Simulation summary

compound, space group, case, method, result, expt.
orthorhombic Mn₂SeSO₈, Amm2, spin-paired calculation, DFT-r2SCAN, atomic volume 11 Å³ per atom, -
trigonal Pt₂NbSeTe₅, P3m1, -, DFT-PBE, density of electronic states g(E) within roughly 0.2 eV on either side of the Fermi level 0.540 states/eV per atom, -
monoclinic Pt₄B₃, C2/c, -, revTPSS, density of electronic states g(E) within roughly 0.4 eV on either side of the Fermi level 0.235 states/eV per atom, -
In2Ga2As3Sb, R3m, -1.5% uniaxial strain along [0001], DFT-PBEsol, atomic volume 27 Å³ per atom, -
tetragonal GeY₂S₄, I4̄m2, +1.5% uniaxial strain parallel to [001], DFT-PBE, average Poisson strain -0.168 %, -
trigonal SnO₂, P3̄m1, -, PBE+D3(BJ), atomic volume 14 Å³ per atom, SnO2 (P42/mnm): volume 11.97 Å³/atom (diffraction)
orthorhombic PdCoPAs, Pmm2, -, DFT-r2SCAN, calculated band-gap energy 0.0 eV, -
InAl5As6, Pmm2, -, GFN1-xTB (tight binding), atomic volume 22 Å³ per atom, -